{"formula": "In3GaN2SbP", "sg": "Cm, monoclinic", "xc": "DFT (PBEsol)", "density of states within about 0.2 eV of the Fermi level [states/eV per atom]": 0.128, "shear modulus (Hill average) [GPa]": 30.06, "Young's modulus (Hill average) [GPa]": 80.23, "Poisson's ratio (Hill average)": 0.334, "Vickers hardness (empirical estimate) [GPa]": 4.539, "longitudinal speed of sound in a polycrystal [km/s]": 4.482}
{"formula": "cobalt silicide Co3Si", "sg": "Pm-3m, cubic", "case": "+1.5% (111) biaxial strain, out-of-plane dimension fixed", "xc": "SevenNet-l3i5 (machine-learned potential)", "lowest optical phonon at the zone centre (negative if imaginary) [cm⁻¹]": 147.4}
{"formula": "γ-Si3N4", "observed": "formation enthalpy -776 kJ/mol (powder, oxide melt drop solution calorimetry)", "xc": "SCAN", "formation energy [eV/atom]": -1.19}
{"formula": "CoPd5GeSi2", "sg": "Amm2, orthorhombic", "xc": "MACE-MPA-0 (machine-learned potential)", "lowest optical phonon at the zone centre (negative if imaginary) [cm⁻¹]": 47.99}
{"formula": "GaSb3Se4Te2", "sg": "R3m, rhombohedral", "case": "+0.8% equibiaxial strain in (0001)", "xc": "rVV10", "density of states within about 0.2 eV of the Fermi level [states/eV per atom]": 0.118, "energy relative to the unstrained cell [meV/atom]": 0.757, "mean in-plane stress, positive in tension [GPa]": 0.550}
{"formula": "Zn-Au compound ZnAu", "sg": "R-3m, rhombohedral", "case": "superlattice with a 2 + 2 repeat", "observed": "ZnAu (Pm-3m): volume 16.23 Å³/atom (diffraction)", "xc": "DFT (r2SCAN)", "volume [Å³/atom]": 16.1}
{"formula": "Sr3CaSe8", "sg": "P2", "case": "+0.8% uniaxial strain along [001]", "xc": "hybrid DFT (HSE06)", "calculated band gap [eV]": 1.45}
{"formula": "strontium magnesium titanium nitride SrMgTi2N4", "sg": "P4mm, tetragonal", "xc": "DFT (PBEsol)", "volume [Å³/atom]": 13.3}